Calculated properties

| Compound | Symmetry | System | experiment | Theory | Remark | Highest optical phonon frequency at Γ [cm-1] |
|---|---|---|---|---|---|---|
| GaIO6Ra | P312 | - | - | GGA-PBEsol | without LO-TO splitting | 681 |
| Cu2Ta | Immm | - | - | HSE06 | without LO-TO splitting | 213 |
| BeSe3TeZn3 | P3m1 | - | - | GGA-PBEsol | without LO-TO splitting | 507 |
| HIOZr | R-3m | - | - | MACE-MPA-0+D3(BJ) (machine-learned potential) | without LO-TO splitting | 1005 |
| F6MoNaTl2 | Fm-3m | (111) in-plane biaxial strain of +2%, no out-of-plane cell relaxation | - | HSE06 | without LO-TO splitting | 510 |
| Ta2TiCo9 | P-3m1 | +3% biaxial strain in the (0001) plane, other dimensions held | - | EAM (force field) | without LO-TO splitting | 299 |
| AgAl7 | P-1 | - | - | PET-OMAD-S (machine-learned potential) | without LO-TO splitting | 310 |
| BeS | P42/mnm | - | - | GGA-PBEsol | without LO-TO splitting | 630 |
| As2B3InSb2 | P-4m2 | - | - | PET-MAD-S 1.6 (machine-learned potential) | without LO-TO splitting | 622 |
| As2SSn2Te4 | P-3m1 | - | - | rVV10 | without LO-TO splitting | 192 |
| Cl6Fr2InTl | Fm-3m | - | - | HSE06 | without LO-TO splitting | 277 |
| AlIrLi2O4 | P2/m | biaxial ε∥ = -2%, (100) plane | - | r²SCAN | without LO-TO splitting | 647 |
| PtAg2CuAl4 | P3m1 | - | - | GGA-PBEsol | without LO-TO splitting | 350 |
| CuNi2Ta | Pmmm | - | - | HSE06 | without LO-TO splitting | 239 |
| MnPd5 | P-62m | - | - | r²SCAN | not the ground state; without LO-TO splitting | 214 |
| MoTa4 | C2/m | - | - | PET-OMAD-S (machine-learned potential) | without LO-TO splitting | 192 |
| sudovikovite (PtSe2) | - | under uniaxial strain of +1% in the [11-20] direction | - | rVV10 | without LO-TO splitting | 205 |
| CuPd2Sn | Fm-3m | - | - | MACE-MPA-0 (machine-learned potential) | without LO-TO splitting | 153 |
| cubic spinel Ge3N4 | - | under uniaxial strain of +2% in the [001] direction | unstrained Ge3N4 (Fd-3m): highest zone-centre phonon = 854 cm⁻¹ (polycrystal, Raman) | r²SCAN | without LO-TO splitting | 842 |
| Al3As4In3N2 | P3m1 | - | - | r²SCAN | without LO-TO splitting | 699 |
| Pb4SSeTe2 | R3m | - | - | r²SCAN | without LO-TO splitting | 251 |
| K2NiF4-type Ba2O4Sn | - | under uniaxial strain of +1% in the [110] direction | - | GGA-PBEsol | without LO-TO splitting | 589 |
| InAl3P3Sb | P3m1 | on the lattice of InAl3P3As | - | GGA-PBEsol | without LO-TO splitting | 478 |
| Ir2Nb | I4/mmm | - | - | GGA-PBEsol | without LO-TO splitting | 187 |